According to DFT (r2SCAN), the (111) surface of Cs2MnBr6 (space group Fm-3m) (12.2 Å film) has a valence band maximum below the vacuum level of 6.2 eV.
According to rVV10, a two-dimensional structure of LuH$_2$Br (space group R$\bar{3}$m) (1 ML) has a valence band maximum below the vacuum level of 5.0 eV.
At the N12 level, the (100) surface of K$_2$SnBr$_4$ (space group C2/m) (18.6 Å thick layer) shows a valence band maximum below the vacuum level of 4.9 eV.
According to hybrid DFT (HSE06), the (11-20) surface of TlCoBiCl6 (space group P312) (6.7 Å film) has a valence band maximum below the vacuum level of 7.8 eV.
At the hybrid DFT (HSE06) level, the (010) surface of Ca$_2$CdBi$_2$ (space group Cmc2$_1$) (17.5 Å thick layer) shows a valence band maximum below the vacuum level of 3.3 eV.
At the HISS level, the (010) surface of BaCuSbSe$_3$ (space group P2$_1$/m) (4.1 Å thick layer) shows a valence band maximum below the vacuum level of 5.1 eV.
According to DFT (r2SCAN), the (110) surface of Rb$_2$PdH$_2$ (space group I4/mmm) (9.0 Å thick layer) has a valence band maximum below the vacuum level of 3.2 eV.
According to DFT (r2SCAN), the (001) surface of pyrite-type FeTe$_2$ (12.4 Å thick layer) has a valence band maximum below the vacuum level of 4.9 eV.
According to hybrid DFT (HSE06), the (11$\bar{2}$0) surface of Ga$_3$Al$_2$P$_4$Sb (space group R3m) (7.9 Å thick layer) has a valence band maximum below the vacuum level of 5.5 eV.
According to r2SCAN+D3(BJ), the (10$\bar{1}$1) surface of SrTiO$_3$ (space group R$\bar{3}$) (4.4 Å thick layer) has a valence band maximum below the vacuum level of 5.1 eV. As measured, SrTiO3 (cubic perovskite, Pm-3m) has an ionisation energy of 7.5 eV ((001) face, photoelectron spectroscopy).
At the DFT (r2SCAN) level, a (001) film of Ni4ZnO5 (about 7 Å thick ({110} on the underlying cubic axes), with Co for the outermost Ni) (remark: doubtful) shows a valence band maximum below the vacuum level of 3.8 eV.
At the r2SCAN+D3(BJ)-ATM level, a two-dimensional structure of ZrSSe (space group Pmn2$_1$) (5-layer slab) (remark: doubtful) shows a valence band maximum below the vacuum level of 6.1 eV.
According to DFT-LDA, the (100) surface of KLiZnTe$_2$ (space group C2/m) (18.0 Å thick layer) has a valence band maximum below the vacuum level of 4.2 eV.
At the PBEsol+D3(BJ) level, the (100) surface of Mg2Cd3Te5 (space group I-4m2) (6.9 Å film) shows a valence band maximum below the vacuum level of 5.3 eV.
According to rSCAN, a two-dimensional structure of tetragonal BiOCl (2-layer slab) has a valence band maximum below the vacuum level of 7.8 eV.
According to hybrid DFT (HSE06), a sheet of PtSe4 has a valence band maximum below the vacuum level of 5.3 eV.
According to DFT (PBEsol), the (110) surface of MgZnTe$_2$ (space group I$\bar{4}$2d) (15.5 Å thick layer) has a valence band maximum below the vacuum level of 5.5 eV.
At the HISS level, a two-dimensional structure of ZrSnS$_2$Se$_2$ (space group Pmn2$_1$) (1 ML) (remark: doubtful) shows a valence band maximum below the vacuum level of 7.0 eV.
According to hybrid DFT (HSE06), the (001) surface of scheelite-type LiScF$_4$ (12.5 Å thick layer) has a valence band maximum below the vacuum level of 10.8 eV.
According to LDA+U, the (110) surface of Cs$_2$NaCrF$_6$ (space group Fm$\bar{3}$m) (6.1 Å thick layer) has a valence band maximum below the vacuum level of 5.5 eV.
At the BEEF-vdW level, the (010) surface of SrZrPdTe$_3$ (space group P2$_1$/m) (8.2 Å thick layer) shows a valence band maximum below the vacuum level of 4.6 eV.
According to hybrid DFT (HSE06), the (010) surface of In$_2$F$_3$ (space group C2/m) (8.6 Å thick layer) has a valence band maximum below the vacuum level of 5.4 eV.
According to DFT-LDA, the (100) surface of Rb$_2$NiSb$_2$ (space group Cmcm) (14.7 Å thick layer) has a valence band maximum below the vacuum level of 2.9 eV.
At the hybrid DFT (HSE06) level, the (010) surface of LaCrOSe$_2$ (space group C2/m) (3.9 Å thick layer) shows a valence band maximum below the vacuum level of 5.6 eV.